- Ni2InAs in Pmn21: LDA density of states within about 0.2 eV of the Fermi energy 0.319 states/eV per atom
- CoPd in #166, using the CoCu cell parameters: optB88-vdW density of states within about 0.2 eV of the Fermi energy 0.904 states/eV per atom, mean carrier speed at the Fermi energy 4.183 10⁵ m/s, spin polarization ratio near the Fermi energy -65.52 %, largest local magnetic moment (spin contribution) 1.729 μ_B [expt.: unstrained CoPd (phase not stated): ordered moment 2 μB (for Co, neutron diffraction)]
- GdGa3O6 in Cm: MACE-MPA-0+D3(BJ) (machine-learned potential) polycrystalline shear modulus in the Voigt-Reuss-Hill approximation 42.46 GPa, Young's modulus (Voigt–Reuss–Hill average) 114.7 GPa
- Sr3ReH7 in #194: PET-OMAD-S+D3(BJ) (machine-learned potential) atomic volume 14.3 A^3/atom
- In2GaP3 in #44, under +6.75% shear between [010] and [001]: PBEsol lowest q = 0 optical phonon frequency ν_opt (minus sign if imaginary) 65.92 1/cm
- PbCaH4 in Pmn21: PBE calculated density 5.282 g/cm³, average nearest-neighbor distance 2.305 Å, cell parameter a 3.653 Å, b-axis length 5.995 Å, lattice constant c 7.215 Å, mean distance between the lead site and the 9 closest atoms 2.561 Å
- Be2RuPt in #123, at p = 4 GPa: PBE (remark: doubtful; without LO-TO splitting) top zone-centre optical mode 952 1/cm
- Y2Bi2AsCl in #156, using the Y2Bi2PCl cell parameters: PBE+D3(BJ) density of states within about 0.4 eV of the Fermi energy 0.663 states/eV per atom
- ordered Si0.5Ge0.25Sn0.25 in #25, biaxially strained by -1.6% in the (001) plane: PBE longest Ge bond length in the first coordination shell 2.616 Å, out-of-plane strain normal to (001) 1.213 %
- NbMo2ReS8 in #156, biaxially strained by -3% in the (0001) plane: rev-vdW-DF2 (remark: doubtful) largest local magnetic moment (spin contribution) 0.000 μ_B
- W3MoS4Se4 in Cm, +1.5% shear strain between [001] and [010]: PET-OMat-S+D3(BJ) (machine-learned potential) elastic strain energy 1.046 meV per atom, stress in shear 1.191 GPa
- ordered Mg0.5Zn0.5O in #12, biaxially strained by +3% in the (001) plane: PBEsol longest Mg bond length in the first coordination shell 2.174 Å, out-of-plane strain normal to (001) -2.203 %
- HfSi3O8 in #3, biaxially strained by +1.5% in the (001) plane: LDA calculated direct band gap 4.450 eV
- Pb2ZrTiO6 (lead zirconate titanate 50/50) in #107: HSE06 calculated Eg 3.64 eV
- BaHfInSi2 in Cmmm: PBE cell parameter a 10.94 Å, b-axis length 11.51 Å, lattice constant c 3.894 Å, calculated density 6.593 g/cm³, average nearest-neighbor distance 2.778 Å, d_min(Si–first shell) 2.353 Å
- cubic perovskite SrCoO3 in Pm-3m, +1% biaxial strain in the (001) plane, other dimensions held: PBEsol magnetization M 0.48 Bohr magnetons per atom [expt.: unstrained SrCoO3 (cubic perovskite, Pm-3m): saturation moment per atom 0.5 μB]
- PbAs2Ta2O9 in #139: PBE conduction-band effective mass 0.48 mₑ
- SnPd4Te5Se5 in P3m1, -2.25% uniaxial strain along [1-100]: r²SCAN+rVV10 atomic volume 23.2 A^3/atom
- body-centered cubic titanium: GFN1-xTB (tight binding) (remark: doubtful: the cell is unstable against strain in DFT) single-crystal elastic constant C11 106.8 GPa, single-crystal elastic constant C12 150.7 GPa, single-crystal elastic constant C44 93.13 GPa
- Bi2O2Te (bismuth oxytelluride) in #160, at p = 4 GPa: rev-vdW-DF2 cell parameter a 3.825 Å, lattice constant c 23.70 Å, calculated density 9.582 g/cm³, average nearest-neighbor distance 2.548 Å, d_min(Te–first shell) 2.955 Å, longest Te bond length in the first coordination shell 2.955 Å
- AlInN2 in Cm: PBEsol calculated density 6.729 g/cm³, average nearest-neighbor distance 2.112 Å, cell parameter a 16.12 Å, b-axis length 3.072 Å, lattice constant c 5.380 Å, lattice parameter β (conventional cell) 109.3 °
- AgGaTe2 in I-42d: PBEsol+D3 atomic volume 29.3 A^3/atom [expt.: volume 29.51 Å³/atom (diffraction)]
- Ga5AlAs6 in #156: PBEsol conduction-band effective mass 0.04 mₑ
- KLaSn2S6 in #123: PBEsol formation energy -0.89 eV per atom
- Au3Ag2In2Sn3 in Pm: r²SCAN atomic volume 22.7 A^3/atom
- GdCoGaAl3 in #51: PBE+U atomic volume 17.2 A^3/atom
- hexagonal diamond Si in P63/mmc, -1% biaxial strain in the (10-10) plane: GW (G₀W₀@LDA) calculated Eg 0.85 eV [expt.: unstrained Si (4H, P63/mmc): optical gap 1.2 eV (single crystal)]
- YSi2 (yttrium disilicide) in #191, biaxially strained by +2% in the (0001) plane: LDA (remark: without LO-TO splitting) top zone-centre optical mode 381 1/cm
- GaAlBSb3 in #156: PBE atomic volume 26.1 A^3/atom
- CsCl-type cobalt monoaluminide: PBE atomic volume 11.7 A^3/atom
- alpha-scandium: PBE basal-plane ρλ 14.09 10⁻¹⁶ Ω m², product of resistivity and electron mean free path along the c direction 5.245 10⁻¹⁶ Ω m²
- NaCdNiF6 in #163: PBE+U atomic volume 13.4 A^3/atom